When Fe$_{2}$Pt$_{2}$Ni$_{3}$ [I4/mmm] is calculated with PBEsol, the incompressibility is 229 GPa.

We ran PBEsol+DMFT on BaCaCuO$_{3}$ [C2/m] and found that its highest long-lived on-site d-electron moment in the paramagnetic (PM) phase is 0.112 μB, its max. instantaneous d moment is 0.742 μB and its m*/m$_{band}$ is 1.460.

We ran mBEEF on Sc$_{6}$CoNiIn$_{4}$ [I4/mmm] and found that its net magnetic moment μ is 0.04 Bohr magnetons per atom.

When silver substituting for palladium (AgPd) in HfPd [Cmcm] (1/12 substitution) is calculated with HSE06, the substitutional energy is 1.97 eV.

When MgRh2In [Fm-3m] is calculated with r2SCAN+rVV10, the DOS within ~0.4 eV of E$_{F}$ is 0.329 states/eV per atom.

When molybdenum substituting for niobium (Mo$_\text{Nb}$) in NbVInC [P-3m1] (1/8 substitution) is calculated with optB88-vdW (remark: doubtful: the average over energy may be far from the value at the Fermi level itself, and can even change the other way), the DOS within ~0.4 eV of E$_{F}$ is 0.617 states/eV per atom.

When a Ca$_{2}$MgPAs(110) slab [Cmc2$_{1}$] (slab thickness = 12.2 Å) is calculated with HISS, the calculated smallest valence-to-conduction band gap at the same k-point is 1.609 eV.

When a neutral magnesium vacancy (VMg) in MgIn$_{2}$SnO$_{6}$ [R3] (40-atom simulation cell, with respect to the elemental phases) is calculated with HSE06 (remark: doubtful: it includes the strain energy of another functional's geometry), the defect formation enthalpy ΔH$_{f}$ is 10.32 eV.

When cobalt substituting for iridium (CoIr) in YIrZn [Cmcm] (1/12 substitution) is calculated with r²SCAN, the substitutional energy is 1.77 eV.

In experiments on V2O5 (orthorhombic layered (Pmmn)), the optical gap is 2.38 eV (optical reflectance). When V$_{2}$O$_{5}$ (vanadium pentoxide) [Cc] is calculated with HSE06, the calculated max. energy gap near E$_{F}$ is 2.974 eV and the calculated gap between the highest occupied and lowest unoccupied levels is 2.974 eV.

When a neutral In vacancy (10-fold site) in SrIr2In9 [P6/mmm] (36-atom cell, from the pure elements) is calculated with r2SCAN+D3(BJ)-ATM+SOC (remark: doubtful: it includes the strain energy of another functional's geometry), the defect formation enthalpy ΔH$_{f}$ is 1.05 eV.

When a neutral silver vacancy (VAg) (site 3 of 3) in Pt$_{7}$Ag$_{5}$ [C2/m] (periodic cell with 36 atoms) is calculated with PBEsol, the DOS within ~0.4 eV of E$_{F}$ is 0.703 states/eV per atom.

When a (110) film of BaVS3 (about 11 Å thick, with Te for the outermost S) is calculated with r²SCAN, the calculated bandgap energy is 0.00 eV.

We ran PBEsol on gold substituting for cobalt (AuCo) in Heusler TaCo$_{2}$Al (1/16 substitution) and found that its substitutional energy is 1.66 eV.

When the (11-20) surface of Ru2Co3Ni [P3m1] (3.9 Å film) is calculated with HSE06 (remark: doubtful: the cells may be in different spin or electronic states, so their differences needn't come from the stated change), the net magnetic moment μ is 1.37 Bohr magnetons per atom.

When Pd7ZnAs2Te2 [I4/mmm] is calculated with LDA, the DOS within ~0.4 eV of E$_{F}$ is 0.420 states/eV per atom.

We ran rev-vdW-DF2 on triclinic LuSb₅TeO₁₂ [P1] and found that its atomic volume is 14.6 Å^3/atom.

When gold substituting for iron (AuFe) (site 1 of 3) in FeGa [R-3m] (1/13 substitution) is calculated with r²SCAN, the substitutional energy is 1.63 eV.

When MgSc$_{5}$Ni$_{4}$ [P4/mmm] is calculated with PBEsol, the atomic volume is 16.8 Å^3/atom.

We ran HSE12s on a CoPd(0001) slab [R-3m] (slab thickness = 8.4 Å) (remark: doubtful: the cells may be in different spin or electronic states, so their differences needn't come from the stated change) and found that its net magnetic moment μ is 1.20 Bohr magnetons per atom.

We ran r²SCAN on HfRuCo$_{2}$B [P2/m] and found that its DOS within ~0.4 eV of E$_{F}$ is 0.362 states/eV per atom, its spin polarization around the Fermi energy is -38.44 % and its largest local magnetic moment (spin contribution) is 0.763 μB.

Experiment gives bulk Ga2PAs (alloy, F-43m) a band gap of 2.0 eV (300 K). When the (010) surface of Ga2PAs [P21/m] (17.6 Å film) is calculated with HSE06, the calculated bandgap energy is 1.17 eV.

We ran HSE06 on a LuPdAl(10-10) slab [P-62m] (slab thickness = 12.4 Å) (remark: doubtful: it includes the strain energy of another functional's geometry) and found that its E$_{surf}$ is 1.61 J/m².

We ran r²SCAN on a neutral palladium vacancy (VPd) (site 1 of 4) in TaPd$_{9}$Zn$_{2}$ [P4/mmm] (48-atom simulation cell, with respect to the elemental phases) and found that its defect formation enthalpy ΔH$_{f}$ is 1.79 eV.